Calculated properties

formula; space group; system; functional; remark; result; measured
Ba₃Zr₂O₇ (Ruddlesden-Popper); -; (001) film at -2% biaxial strain, space group Ccce, the ideal Ruddlesden-Popper cell's axes a ≤ b; DFT (LDA); not checked against measurements; "unit cell parameter a 4.066 Å; unit-cell dimension b 4.066 Å; unit-cell dimension c 21.897 Å; formula unit volume Vfu 181.03 Å^3; average cation–anion–cation bond angle between linked octahedra 168.3 °"; -
polar orthorhombic (Pca21) Hf0.5Zr0.5O2 with Y on 6.25% of the cation sites and compensating vacancies on 1.56% of the O sites; -; (001) film at -1% biaxial strain, one quasi-random Hf15Zr15Y2O63 cell; DFT-PBEsol; not checked against measurements; "a lattice parameter 5.201 Å; cell length b 4.999 Å; cell length c 5.119 Å"; -
wurtzite-type AlN with lanthanum substituted on 16.7% of the cation sites; -; (0001) film, +1% biaxial strain, one Al₄₀La₈N₄₈ SQS; DFT-PBEsol; not checked against measurements; "a lattice parameter 3.283 Å; cell length c 5.148 Å"; -
wurtzite GaN with Lu on 16.7% of the cation sites; -; stress-free, one quasi-random Ga40Lu8N48 cell; DFT (r2SCAN); not checked against measurements; "a lattice parameter 3.272 Å; cell length c 5.243 Å"; -
polar orthorhombic (Pca21) Hf0.5Zr0.5O2 with V on 12.5% of the cation sites and compensating vacancies on 3.12% of the cation sites; -; stress-free, one quasi-random Zr14Hf13V4O64 cell; DFT (LDA); not checked against measurements; "a lattice parameter 5.221 Å; cell length b 4.941 Å; cell length c 5.005 Å"; -
wurtzite-type Al₀.₇₅Sc₀.₂₅N with lanthanum substituted on 8.33% of the cation sites; -; zero external stress, random alloy modelled by one Al₃₂Sc₁₂La₄N₄₈ SQS; r2SCAN+rVV10; not checked against measurements; "a lattice parameter 3.292 Å; cell length c 5.093 Å"; -
cubic La₃InC; Pm3̄m; -; DFT (r2SCAN); -; unit-cell parameter a 5.255 Å; a = 5.197 Å
HfO₂:Ca (Pca2₁, 6.25% cation-site substitution, 3.12% of O sites vacant for charge balance); -; (111) film, +2% biaxial strain, one Hf₃₀Ca₂O₆₂ SQS; DFT (r2SCAN); not checked against measurements; "a lattice parameter 5.297 Å; cell length b 5.077 Å; cell length c 5.131 Å"; -
wurtzite-type AlN with scandium substituted on 20.8% of the cation sites; -; zero external stress, random alloy modelled by one Al₃₈Sc₁₀N₄₈ SQS; r2SCAN+rVV10; -; "a lattice parameter 3.198 Å; cell length c 5.005 Å"; -
rock-salt AlN co-doped with 4.17 at.% Li and 8.33 at.% Ti (cation basis); -; zero external stress, random alloy modelled by one Al₄₂Ti₄Li₂N₄₈ SQS; DFT (LDA); not checked against measurements; a lattice parameter 4.035 Å; -
HfO₂:Sc (Pca2₁, 6.25% cation-site substitution, 1.56% of O sites vacant for charge balance); -; (111) film, -2% biaxial strain, one Hf₃₀Sc₂O₆₃ SQS; DFT (LDA); not checked against measurements; "a lattice parameter 5.127 Å; cell length b 4.937 Å; cell length c 4.986 Å"; -
calcium and zirconium co-doped zinc blende AlN, 12.5 at.% Ca and 12.5 at.% Zr on the cation sublattice; -; zero external stress, random alloy modelled by one Al₃₆Ca₆Zr₆N₄₈ SQS; DFT-PBEsol; not checked against measurements; a lattice parameter 4.551 Å; -
wurtzite GaN with Ca on 12.5% of the cation sites and Hf on 12.5% of the cation sites; -; stress-free, one quasi-random Ga36Ca6Hf6N48 cell; DFT (r2SCAN); not checked against measurements; "a lattice parameter 3.317 Å; cell length c 5.263 Å"; -
cerium-doped ZrO₂ in the polar Pca2_1 phase, Ce on 6.25% of cation sites; -; (001) film, -3% biaxial strain, one Zr₃₀Ce₂O₆₄ SQS; DFT (r2SCAN); not checked against measurements; "a lattice parameter 5.146 Å; cell length b 4.946 Å; cell length c 5.232 Å"; -
wurtzite AlN co-doped with Mg (16.7% of cation sites) and Ge (16.7% of cation sites); -; zero external stress, random alloy modelled by one Al₃₂Mg₈Ge₈N₄₈ SQS; DFT (r2SCAN); not checked against measurements; "a lattice parameter 3.151 Å; cell length c 5.055 Å"; -
wurtzite AlN with La on 25% of the cation sites; -; stress-free, one quasi-random Al36La12N48 cell; hybrid DFT (HSE06); not checked against measurements; "a lattice parameter 3.315 Å; cell length c 5.274 Å"; -
magnesium and hafnium co-doped zinc blende AlN, 8.33 at.% Mg and 8.33 at.% Hf on the cation sublattice; -; zero external stress, random alloy modelled by one Al₄₀Mg₄Hf₄N₄₈ SQS; r2SCAN+rVV10; not checked against measurements; a lattice parameter 4.439 Å; -
tetragonal LaIr₄B₄; P4₂/n; -; DFT (r2SCAN); -; "unit-cell parameter a 7.719 Å; cell length c 3.959 Å"; a = 7.672, c = 3.974 Å (NdCo4B4 type, X-ray diffraction)
CaZnSn; P63/mmc; -; DFT (r2SCAN); -; "unit-cell parameter a 4.537 Å; cell length c 8.448 Å"; -
Hf₀.₅Zr₀.₅O₂:Sc (Pca2₁, 6.25% cation-site substitution, 1.56% of O sites vacant for charge balance); -; (111) film, -2% biaxial strain, one Hf₁₅Zr₁₅Sc₂O₆₃ SQS; r2SCAN+rVV10; not checked against measurements; "a lattice parameter 5.191 Å; cell length b 5.001 Å; cell length c 5.051 Å"; -
zinc blende AlN with B on 4.17% of the cation sites; -; stress-free, one quasi-random Al46B2N48 cell; DFT (r2SCAN); not checked against measurements; a lattice parameter 4.341 Å; -
Zn-Hf co-doped h-BN-like GaN (8.33% Zn, 8.33% Hf of cation sites), constrained to be planar; -; zero external stress, random alloy modelled by one Ga₄₀Zn₄Hf₄N₄₈ SQS; DFT (r2SCAN); not checked against measurements; "a lattice parameter 3.344 Å; cell length c 4.750 Å"; -
BaZrO₃ (perovskite); -; (110) film at +2% biaxial strain, space group Ibam, pseudocubic axes a ≤ b; DFT-PBEsol; not checked against measurements; "unit cell parameter a 4.190 Å; unit-cell dimension b 4.190 Å; unit-cell dimension c 4.262 Å; formula unit volume Vfu 74.76 Å^3; average cation–anion–cation bond angle between linked octahedra 173.1 °; maximum deviation of the cell angles from 90° 2.0 °"; -
tetragonal TaBe₁₂; I4/mmm; -; DFT (r2SCAN); -; "unit-cell parameter a 7.303 Å; cell length c 4.194 Å"; a = 7.334, c = 4.267 Å (ThMn12 type)